Simulation summary

Q: What does LDA give for InGaSc5Sb7 (R3m) (on the lattice of InGaAl5Sb7)?
A: The calculated energy gap is 0.46 eV.

Q: What does PBEsol give for LaRuGe (P4/nmm)?
A: The enthalpy of formation is -0.69 eV/atom.

Q: What does r2SCAN give for Co2B (dicobalt boride) (I4/mcm, no. 140) (spins ferromagnetic)?
A: The N(E) within ~0.4 eV of EF is 0.648 states/eV per atom, the spin polarization near the Fermi level is -60.95 % and the maximum site-projected spin moment is 1.442 Bohr magnetons.
In the lab, Co2B (tetragonal CuAl2-type, I4/mcm) shows an ordered moment of 0.8 μB (for Co).

Q: What does MS-PBEl give for Ga2Te2ClBr (Cm) (on the lattice of Al2Te2ClBr)?
A: The CBM effective mass is 0.37 m_e.